Compound & Symmetry & System & Method & Remark & Result & expt. \\
\hline
GeBi$_2$S$_2$Te$_2$ & Imm2 & - & PBEsol & - & ΔE$_f$ -0.14 eV per atom & - \\
CoCu2Al4 & Cmmm & - & HSE06 & - & calculated energy band gap 0.00 eV & - \\
Al$_2$TeSe & - & 2D sheet & HSE06 & doubtful & CBM depth below vacuum 3.60 eV & - \\
CdNi2Al & P4/mmm & - & HSE06 & - & DOS near E$_F$ (about ±0.2 eV) 0.402 states/eV per atom; Fermi velocity averaged over the Fermi surface 6.956 10⁵ m/s & - \\
coesite (silica) & C2/c & uniaxial [001] strain of -2.4% & PBEsol & doubtful: a label or description may not fit the structure that was computed & calculated minimum direct band gap 5.824 eV & unstrained SiO2 (P42/mnm): optical gap = 8.75 eV (single crystal, 290 K, optical absorption threshold) \\
Zr4MoN4 & I4/m & - & PBEsol+DMFT & - & maximum long-time d-shell magnetic moment in the paramagnetic phase 0.115 μB; instantaneous d-shell moment (maximum over sites) 1.728 μB; QP mass enhancement 1.083 & - \\
SnPt$_3$Te$_8$ & P-3m1 & biaxially strained by +2% in the (0001) plane, cell otherwise fixed & HSE06+D3(BJ) & - & calculated energy band gap 0.00 eV & - \\
PbHg$_2$STe$_2$ & Imm2 & - & PBEsol & - & mean atomic volume 34.6 Å³ per atom & - \\
spinel silver molybdate & - & - & PBEsol & - & calculated energy band gap 1.83 eV & optical gap = 3.38 eV (the highest of five samples, the lowest being 3.30 eV, at an unstated temperature, by diffuse reflectance, on a powder) \\
MgCo2B2 & I4/mmm & - & PBEsol & - & bulk modulus B 198 GPa & - \\
C4H10N12O8 & C2/c & at 3 GPa & r²SCAN+D4 & doubtful: the k-points may have missed a band edge, or a crossing of bands & hole eff. mass (directional harmonic avg.) 2.067 m_e & - \\
La6Bi3PTe2 & C2/m & - & PBEsol & - & mean atomic volume 32.9 Å³ per atom & - \\